Calculated properties

Co3O2(BO3) (Pbam)
functional: r2SCANh
computed lowest direct bandgap: 2.34 eV
density: 5.45 g cm⁻³
decomposition energy ΔE_d (compound minus competing phases): 33 meV atom⁻¹

Co6NiTi (Fm-3m, no. 225)
functional: r²SCAN
maximum local moment m_max: 1.70 μB
saturation magnetisation μ_0M_s: 1.24 T
absolute spin polarisation at the Fermi level: 78 %

CuAl3Sb2Se2 (P-4m2)
functional: r²SCAN
total magnetic moment per atom: 0.00 μB/atom

FeO4RhZn (Imma, no. 74)
functional: r2SCAN+U
mean atomic volume: 10.9 Å³ per atom

InN2Y (Pna2_1, no. 33)
functional: r²SCAN
mean atomic volume: 16.7 Å³ per atom

In2Li2S6Si (010) (Cc, no. 9)
functional: r2SCAN+rVV10
surface energy: 0.55 J m⁻²

Si3Tc5 (101) (I4/mcm, no. 140)
functional: r²SCAN
surface energy: 2.15 J m⁻²

Zn3BeSe4 (I-42m)
functional: HSE06
aa component of the lattice thermal conductivity tensor at 300 K (phonon Boltzmann equation, DFT-HSE06): 15.21 W/(m K)
BTE-calculated LTC along the b axis at 300 K using HSE06: 15.21 W/(m K)
κ_L,c (300 K, BTE, HSE06): 14.89 W/(m K)
Λ at κ_cum/κ_L = 0.5 (HSE06 phonon BTE, 300 K): 161.5 nm
isotropic average of κ_l at 300 K in the absence of isotopic disorder (HSE06 Boltzmann transport calculation): 16.09 W/(m K)
fraction of the scattering of heat-carrying phonons arising from four-phonon (4ph) processes in an HSE06 Boltzmann transport calculation at 300 K: 12.2 %

Y2HfN2 (Immm)
functional: the Boltzmann equation for a metal (on r2SCAN's electron-phonon coupling, with PBEsol's spin-orbit correction)
r2SCAN electron mean free path at 300 K, including any spin-orbit correction: 4.6 nm
r2SCAN electron-phonon resistivity at 300 K, SOC-corrected where applicable: 31.39 μΩ cm
line resistivity at 8 nm linewidth and 300 K (square cross-section, r2SCAN with any spin-orbit coupling correction): 34.1 μΩ cm
electron transport relaxation time τ_tr at 300 K (Drude model, r2SCAN, incl. any SOC correction): 8.4 fs
ρ_max/ρ_min over directions (r2SCAN, SOC-corrected where applicable): 1.54
r2SCAN electron-phonon resistivity at 300 K in the lowest-resistivity direction, including any SOC correction: 26.09 μΩ cm

BrF2Nd (001) (P2_1/m, no. 11)
functional: r2SCAN+rVV10
surface energy: 0.38 J m⁻²

Be2Ho2O7Si (P-42_1m, no. 113)
functional: r²SCAN
mean atomic volume: 10.4 Å³ per atom
measured: volume = 10.52 Å³/atom (diffraction)

Sb3Te (Cmcm, no. 63)
functional: rev-vdW-DF2
total magnetic moment per atom: 0.00 μB/atom

Ba2O6SrTe (R-3, no. 148)
functional: r2SCAN with the gap of HSE06, with independent particles
k_film(193 nm): 0.16
n (film, λ = 193 nm): 2.40

GaO6Sm3 (Cmc2_1, no. 36)
functional: r2SCAN, for one domain at 0 K
absolute c-axis piezoelectric strain coefficient d_33: 0.9 pC/N

Ag2BaS4Sn (I222, no. 23)
functional: r²SCAN
λ (r2SCAN, 0.1 holes/atom): 1.04
Allen–Dynes log-average phonon frequency (0.1 holes/atom, r2SCAN): 3.8 meV
superconducting critical temperature T_c at a hole doping of 0.1 per atom (anisotropic theory, r2SCAN): 3.5 K
superconducting critical temperature T_c at a hole concentration of 0.1 per atom in r2SCAN: 3.0 K

CuFSrTe (P4/nmm, no. 129)
functional: HSE06
computed E_gap: 2.61 eV